Computed values

A two-dimensional (2D) nanosheet of WSSe (-1% in-plane biaxial strain) was studied in r2SCAN meta-GGA (remark: doubtful), where its conduction-band effective mass equals 0.34 mₑ.
TiHfCN (Pm, monoclinic) (-0.8% [001] uniaxial strain) was studied in DFT (PBEsol), where its cell volume per atom equals 10.7 Å^3/atom.
ordered Si0.5Ge0.5 (R3m, rhombohedral) (+2.4% biaxial strain parallel to (0001)) was studied in GFN1-xTB (tight binding), where its cell volume per atom equals 23.9 Å^3/atom.
Within r2SCAN meta-GGA, D023 zirconium trialuminide (I4/mmm, tetragonal) (+1.5% biaxial strain parallel to (001)) is found to have a cell volume per atom of 17.6 Å^3/atom. Experiment gives unstrained ZrAl3 (I4/mmm) a volume of 17.26 Å³/atom (diffraction).